| Crystal | Symmetry | System | Method | Remark | Mean atomic volume [Å^3/atom] | expt. |
|---|---|---|---|---|---|---|
| BeMg3SeTe3 | Pmm2, No. 25 | - | GGA-PBEsol | - | 28.5 | - |
| GeSi5 | I-4m2 | -2.4% uniaxial strain along [001] | GFN1-xTB (tight binding) | - | 22.2 | - |
| In2O3 | Pnnm, No. 58 | - | PET-MAD-S 1.6 (machine-learned potential) | - | 17.9 | In2O3 (R-3c): volume = 12.61 Å³/atom (diffraction) |
| Cs2LiNaO4Zn2 | Cm, No. 8 | - | AM05 | - | 16.4 | - |
| FePTe | P21/c, No. 14 | - | N12 | - | 15.6 | - |
| F6KSb | Fm-3m, No. 225 | - | GGA-PBEsol | - | 23.2 | - |
| GeLi2N2 | I4/mmm, No. 139 | - | DFT-LDA | - | 13.6 | - |
| C5Si3TiW | P3m1, No. 156 | -1.6% uniaxial strain parallel to [11-20] | SCAN+rVV10 | - | 11.3 | - |
| Sr2GeO4 | Ama2 | - | rigid-ion Morse (force field) | - | 16.2 | - |
| La2Zn2PSbO2 | P4mm | - | GGA-PBEsol | - | 19.0 | - |
| CdIn2Se4 | I422, No. 97 | - | WC | - | 25.7 | - |
| Li3Lu2ScTe6 | P-31m, No. 162 | - | r2SCAN+D3(BJ)-ATM | - | 26.6 | - |
| BaO4Sr3 | Pm-3m, No. 221 | under 4 GPa | MS-B86bl | - | 18.0 | - |
| SiGe | I213 | - | r²SCAN | - | 19.6 | - |
| C2GaPTi4 | P-6m2, No. 187 | - | HISS | - | 12.8 | - |
| LiZnAs | P63mc | - | GGA-PBEsol | - | 16.3 | - |
| AgPbSc | F-43m, No. 216 | - | DFT-LDA | - | 22.3 | - |
| Al2CuNi | R3m, No. 160 | - | GGA-PBEsol | - | 12.7 | - |
| ZrTi4VN6 | R3 | - | HISS | - | 9.5 | - |
| CuScSe2 | P3m1 | - | DFT-LDA | doubtful: it relaxed to a cell whose proportions differ from the given one's by over 8% | 21.6 | - |
| S5TeV2W | Cm, No. 8 | - | rVV10 | - | 19.5 | - |
| As3CuHf2 | P-4m2, No. 115 | - | OFR2 | - | 17.6 | - |
| AgF6PtRb | P312, No. 149 | - | PET-MAD-S 1.6+D3(BJ) (machine-learned potential) | - | 19.1 | - |
| As3Nb4P | C2, No. 5 | - | PET-OMAD-S (machine-learned potential) | - | 16.8 | - |